Simulation summary

Task: estimate the r2SCAN result for tetragonal HfSc3In4 intermetallic [I4/mmm, no. 139].
Answer: density of states within about 0.2 eV of the Fermi energy 0.857 states/eV per atom

Q: What does r2SCAN give for 2H-BaNiO3 [P63/mmc] (-1% uniaxial strain along [0001])?
A: The volume per atom is 13 Å3/atom.
As measured, unstrained BaNiO3 (P63/mmc) has a volume of 13.20 Å³/atom (diffraction).

Q: What does r2SCAN give for CdHgSeTe [R3m] (+1% biaxial strain in the (0001) plane)?
A: The length of lattice vector a is 4.550 Å, the length of lattice vector c is 43.68 Å, the density is 6.612 g/cc, the average nearest-neighbor distance ⟨d_NN⟩ is 2.740 Å, the distance from cadmium to the closest atom in its first coordination shell is 2.725 Å and the maximum first-shell bond length around cadmium is 2.851 Å.

Q: What does PBEsol give for MgSiO3 [R3c]?
A: The static dielectric constant is 13.
When MgSiO3 (phase not stated) is measured, the static permittivity is 6 (ceramic, at 1 MHz).

Q: What does PBEsol give for ScInZr2N4 [Cmmm]?
A: The intrinsic resistivity at 300 K is 21 μΩ cm.

Q: What does revTPSS give for rhombohedral barium tin sulfide (BaSnS3) [R-3c, no. 167]?
A: The volume per atom is 25 Å3/atom.

Task: estimate the OFR2 result for SrHg2Ge2 [I4/mmm] (on the lattice of SrHg2In2).
Answer: calculated band-gap energy 0.0 eV

Task: estimate the PBEsol result for ScZr2MgN [P4/mmm].
Answer: lowest optical phonon frequency at Γ (imaginary shown as negative) 182.4 cm^-1

Q: What does SCAN give for cubic beryllium telluride (BeTe) [F-43m, no. 216] (+0.5% uniaxial strain parallel to [001])?
A: The volume per atom is 22 Å3/atom.

Task: estimate the SG4 result for BaSrZn4 [Immm].
Answer: density of states within about 0.2 eV of the Fermi energy 0.762 states/eV per atom

Task: estimate the vdW-DF-cx result for tetragonal Lu6CoRhNi4 intermetallic [I4/mmm, no. 139].
Answer: density of states within about 0.4 eV of the Fermi energy 0.635 states/eV per atom, spin polarization around the Fermi energy 0.45 % and largest atomic spin magnetic moment 0.567 μ_B

Q: What does rev-vdW-DF2 give for orthorhombic SiC [Cmmm, no. 65] (pressure: 9 GPa)?
A: The lowest optical phonon frequency at Γ (imaginary shown as negative) is 223.4 cm^-1.

Q: What does r2SCAN give for trigonal VTi2SiC4 [P3m1, no. 156]?
A: The density of states within about 0.2 eV of the Fermi energy is 0.321 states/eV per atom.

Q: What does PBEsol give for monoclinic TaNb intermetallic [P2_1/m, no. 11]?
A: The ν (Hill average) is 0.373, the polycrystalline longitudinal sound velocity is 4.554 km/s, the transverse elastic wave velocity in the polycrystal is 2.051 km/s and the elastic Debye temperature θ_D is 264.8 K.
In the lab, TaNb (alloy, Im-3m) shows a Debye temperature of 239 K (calorimetric, T³ term of normal-state heat capacity).

Q: What does PBEsol give for Al3PAsSb [Imm2] (remark: doubtful)?
A: The static dielectric constant is 12.

Q: What does MACE-MPA-0 (machine-learned potential) give for tetragonal Ti5Mo4Al intermetallic [P4/mmm, no. 123] (remark: without LO-TO splitting)?
A: The highest Γ-point phonon frequency is 279 cm^-1.